First-principles data

LiBa$_5$Au [P$\bar{6}$m2, #187] was studied in r2SCAN, where its atomic volume equals 51.6 Å^3/atom.

BeCN$_2$ [Pc, #7] was studied in DD-r2SCANH, where its E$_g$^dir − E$_g$ (DD-r2SCANH) equals 0.00 eV.

BeSiAs2 [P-4m2] was studied in r2SCAN, where its crystallographic density D$_x$ equals 4.11 g/cm3, its signed distance to the hull of all other phases (positive above) equals 7 meV/atom and its cohesive energy (E$_{coh}$) equals 3.84 eV per atom.

Ca$_5$Pd$_2$ [C2/c, #15] was studied in r2SCAN, where its atomic volume equals 30.1 Å^3/atom.

Within r2SCAN, CsSbAsF$_7$ [Cm, #8] is found to have a calculated direct band gap of 5.12 eV.

Within r2SCAN, scheelite-type LiBiF$_4$ is found to have an atomic volume of 13.0 Å^3/atom. When it is measured, the volume is 13.25 Å³/atom (diffraction).

marcasite FeS$_2$ was studied in Boltzmann equation in r2SCAN, where its r2SCAN BTE lattice thermal conductivity at room temperature, averaged over x, y and z equals 58.50 W/m·K and its lattice contribution to the thermal conductivity κ$_{lat}$ (300 K, 50 nm grains, r2SCAN) equals 26.2 W/m·K. In experiments on FeS2 (pyrite, Pa-3), the thermal conductivity is 37.9 W/(m K) (273 K).

Within the Bethe-Salpeter equation (on r2SCAN's bands), CsYSCl$_2$ [P4/mmm, #123] is found to have a BSE binding energy of the lowest singlet exciton of 0.479 eV and a singlet–triplet energy gap ΔE$_{ST}$ of 153.3 meV.